Simulation summary

rock-salt GeSe (space group Fm-3m) by mBJ (remark: doubtful: the gap is so narrow that the bands may be crossed or inverted) -> calculated min. direct gap 0.020 eV [measured: GeSe (Pnma): smallest direct gap = 1.15 eV (single crystal, room-temperature absorption)]
ordered Hf₀.₇₅Ti₀.₂₅S₂ (space group P2/m, monoclinic) by GLLB-SC (remark: doubtful) -> electron effective mass m* 0.72 m_e
Zn₂MgO₃ (space group Cm, monoclinic) by DFT (LDA) -> distance from oxygen to the closest atom in its first coordination shell 1.939 angstrom, longest O bond length in the first coordination shell 1.966 angstrom
δ2-molybdenum mononitride by DFT (LDA) -> average volume per atom 9.7 Å³ per atom [measured: MoN (P63mc): volume = 10.01 Å³/atom (diffraction)]
NaLuSSe (space group I4₁md, tetragonal), +1.5% uniaxial strain along [110], other dimensions held by DFT-PBE -> lowest zone-center optical phonon frequency (negative if imaginary) 46.72 1/cm, average ε∞ 6.050, long-wavelength index of refraction (isotropic average) 2.460
ordered InGa₀.₅Al₀.₅O₃ (space group P6̄m2, hexagonal) by PW91 (remark: doubtful: it includes the strain energy of another functional's geometry) -> E_form -1.99 eV atom⁻¹
TeMoO6, sheet by DFT-PBE -> mean nearest-neighbour distance 1.830 angstrom, thickness between the outermost atoms 6.563 angstrom, a-axis lattice constant 3.747 angstrom, b lattice parameter 3.839 angstrom, mean Te-site bond distance (CN = 5) 1.951 angstrom
AlScBi₂O₆ (space group P4/mmm, tetragonal) by mBJ (remark: doubtful) -> hole effective mass (harmonic mean over directions) 1.562 m_e
ordered ZnS₀.₅Se₀.₅ (space group P4̄m2, tetragonal) by rev-vdW-DF2 -> lowest zone-center optical phonon frequency (negative if imaginary) 60.25 1/cm
cubic sodium thioantimonate, +2% uniaxial strain along [111] by DFT (LDA) -> average ε∞ 5.228, long-wavelength index of refraction (isotropic average) 2.287
YIn2AlN4 (space group I-4m2) by DFT-r2SCAN -> calculated Eg 0.62 eV
magnesium orthosilicate (Mg₂SiO₄) (space group P3̄m1, trigonal), -1.5% biaxial strain in the (10-10) plane by PET-OMat-S+D3(BJ) (machine-learned potential) -> elastic strain energy 4.032 meV per atom, direction-averaged in-plane stress σip (positive for tension) -4.179 GPa
D022 NbNi₃ by SevenNet-l3i5 (machine-learned potential) -> E_form -0.30 eV atom⁻¹ [measured: NbNi3 (δ): formation enthalpy = -130 kJ/mol]
ordered Nb₀.₂₅Ta₀.₇₅Si (space group Pmmm, orthorhombic), at 5 GPa by DFT (LDA) -> near-Fermi-level density of states (DOS, window half-width ≈ 0.2 eV) 0.412 states/eV per atom
ordered Cd₀.₅Zn₀.₅S₀.₅Se₀.₅ (space group P3m1, trigonal), on the lattice of HgZnSSe by DFT-PBEsol -> mean nearest-neighbour distance 2.453 angstrom, mean Cd-site bond distance (CN = 4) 2.572 angstrom
In2B3Sb5 (space group Fmm2), at 0.5 GPa by rev-vdW-DF2 -> crystal density 6.045 g/cm^3, mean nearest-neighbour distance 2.372 angstrom, average distance from the Sb site to the atoms in its nearest-neighbour shell 2.268 angstrom
tetragonal zirconium oxide, at 3 GPa by DFT-r2SCAN -> static dielectric constant κ 45.6 [measured: ZrO2 (tetragonal, P42/nmc) at ambient pressure: static permittivity = 26 (ceramic, 298 K, at 100 kHz)]
ordered SnS₁.₅Se₀.₅ (space group Pm, monoclinic) by PBE+D3(BJ) -> a-axis lattice constant 5.853 angstrom, b lattice parameter 3.708 angstrom, c-axis length 6.414 angstrom, crystal density 4.921 g/cm^3, mean nearest-neighbour distance 2.604 angstrom, lattice parameter β (conventional cell) 90.02 °
PtHfS₄ (space group P2/m, monoclinic), -2.4% biaxial strain in the (100) plane by LDA (VWN) -> calculated Eg 0.46 eV
SnSSe, two-dimensional structure, on the lattice of WSSe by DFT-PBEsol -> mean nearest-neighbour distance 2.640 angstrom, thickness between the outermost atoms 4.098 angstrom, mean Sn-site bond distance (CN = 6) 2.670 angstrom
rock-salt europium(II) oxide by LAK -> total magnetic moment per atom 3.50 μ_B/atom [measured: saturation moment per atom = 3.4 μB (ground state)]
silicon (Si) (space group Ia3̄, cubic), +3% biaxial strain in the (001) plane by SCC-DFTB (tight binding) -> elastic strain energy 21.72 meV per atom, direction-averaged in-plane stress σip (positive for tension) 5.996 GPa
PtZr₃ (space group P6₃/mmc, hexagonal) by DFT-PBEsol -> a-axis lattice constant 5.993 angstrom, c-axis length 5.035 angstrom, crystal density 9.941 g/cm^3, mean nearest-neighbour distance 2.905 angstrom
rock-salt chromium mononitride by DFT-PBE (remark: not the ground state; doubtful) -> speed of sound (longitudinal, polycrystalline) 7.720 km/s, polycrystalline shear wave velocity 4.288 km/s, Debye temperature from elastic constants 683.9 K